First-principles data

compound; space group; case; method; remark; result; lab value
HfVSe2Te2; P3m1; -; r2SCAN+D3(BJ); -; "calculated density 6.980 g/cc; mean NN distance 2.671 Å; cell length a 3.719 Å; mean bond length between the V site and its 6 nearest neighbours 2.641 Å"; -
Y₂PdZn intermetallic; P4/mmm, #123; -; SevenNet-l3i5 (machine-learned potential); -; "C44 17.83 GPa; Poisson's ratio (Voigt–Reuss–Hill average) 0.378; aggregate compressional wave velocity VP 3.960 km/s; aggregate shear-wave velocity VS 1.752 km/s; θD from the mean sound velocity 208.7 K"; -
NiAs-type MgTe; -; -; TPSS; -; cell volume per atom 26.6 Å^3/atom; MgTe (P63mc): volume 33.00 Å³/atom (diffraction)
UCuSb₂ (uranium copper antimonide); P4/nmm, #129; -; PBEsol+SOC; -; net spin moment 0.46 μB per atom; -
Ti6IrBi; Pm-3; at 6 GPa; rMS-RPBEl; doubtful: the average over energy may be far from the value at the Fermi level itself, and can even change the other way; density of electronic states g(E) within roughly 0.2 eV on either side of the Fermi level 1.055 states/eV per atom; -
K₄WO₅ (potassium tungsten oxide); I4, #79; -; Hartree-Fock; -; cell volume per atom 19.0 Å^3/atom; -
Au₂ZnIn₃ intermetallic; Pn-3m, #224; -; optB88-vdW; -; density of electronic states g(E) within roughly 0.4 eV on either side of the Fermi level 0.366 states/eV per atom; -
YAgAl intermetallic; C2/m, #12; -; PET-OMat-S (machine-learned potential); -; cell volume per atom 21.8 Å^3/atom; -
BNH₅Br; Cmc2₁, #36; -; HSE06+D3; -; cell volume per atom 11.0 Å^3/atom; -
C₂₀H₁₆Br₂; P-1, #2; +1.5% equibiaxial strain in (001); HISS; -; theoretical minimum vertical band gap 4.717 eV; -
SrPtSb₂O₆; R3, #146; -; PET-OMat-S (machine-learned potential); "doubtful: it relaxed to a cell whose proportions differ from the given one's by over 8%; without LO-TO splitting"; highest-frequency Γ mode without LO–TO splitting 689 cm⁻¹; -
V₃Mo₄ intermetallic; I4/mmm, #139; -; DFT-r2SCAN; -; "cell length a 3.077 Å; c-axis length 21.51 Å; calculated density 8.751 g/cc; mean NN distance 2.658 Å; min. V–1NN distance 2.650 Å; distance from V to its farthest first-shell neighbor 2.673 Å"; -
CoPt₂Ni₉ intermetallic; P-3m1, #164; biaxially strained by +1% in the (0001) plane, cell otherwise fixed; DFT-PBEsol; -; net spin moment 0.69 μB per atom; -
Tl₂BiO₅ (thallium bismuth oxide); C2/c, #15; ε_[100] = -1.5%, uniaxial; DFT-PBEsol; -; "density of electronic states g(E) within roughly 0.4 eV on either side of the Fermi level 0.209 states/eV per atom; strain energy Es 0.561 meV/atom; uniaxial tensile stress (negative in compression) -0.649 GPa"; -
As2Ga2S3Te3; R3m; on the lattice of Sb2Ga2S3Te3; DFT-HSE06; -; theoretical minimum vertical band gap 0.560 eV; -
C₇H₃ClN₂O₂; P-1, #2; +2.25% equibiaxial strain in (001); r2SCAN+D3(BJ); -; "hole effective mass (harmonic mean over directions) 3.722 m_0; strain energy Es 0.594 meV/atom; ⟨σ∥⟩ (tension positive) 0.317 GPa"; -
InGa₃BBi₅; R3m, #160; in the InGa₃BSb₅ lattice; vdW-DF-cx; -; density of electronic states g(E) within roughly 0.2 eV on either side of the Fermi level 0.109 states/eV per atom; -
NiPdCu₄Zn₆ intermetallic; I4/mmm, #139; -; DFT-HSE06; -; theoretical energy band gap 0.00 eV; -
Ru₂NiSn₃ intermetallic; Cmmm, #65; in the Fe₂NiSn₃ lattice; DFT-PBEsol; -; bulk modulus K 223 GPa; -
Ni₉ZnSn₂ intermetallic; P4/mmm, #123; -; SevenNet-0 (machine-learned potential); -; "shear modulus (VRH average) 57.98 GPa; E_Hill 157.3 GPa; C11 237.6 GPa; C12 151.0 GPa; C13 158.2 GPa; C33 233.9 GPa"; -
Sc₂RuNi intermetallic; Fm-3m, #225; -; PET-OMat-S (machine-learned potential); -; "shear modulus (VRH average) 51.41 GPa; E_Hill 135.4 GPa; C11 185.4 GPa; C12 91.74 GPa; C44 54.70 GPa; Poisson's ratio (Voigt–Reuss–Hill average) 0.317"; -
LaNiO3; P4/mbm; -; WC; -; "density of electronic states g(E) within roughly 0.2 eV on either side of the Fermi level 0.326 states/eV per atom; spin polarization around the Fermi energy -29.69 %; highest spin moment of any atom 0.332 μ_B"; -
Ta₃WB₃ (tantalum tungsten boride); R3m, #160; -; MGGAC; -; density of electronic states g(E) within roughly 0.2 eV on either side of the Fermi level 0.370 states/eV per atom; -
CO₂; Pbcn, #60; 4.5 GPa; HSE06+D3; -; theoretical energy band gap 8.61 eV; -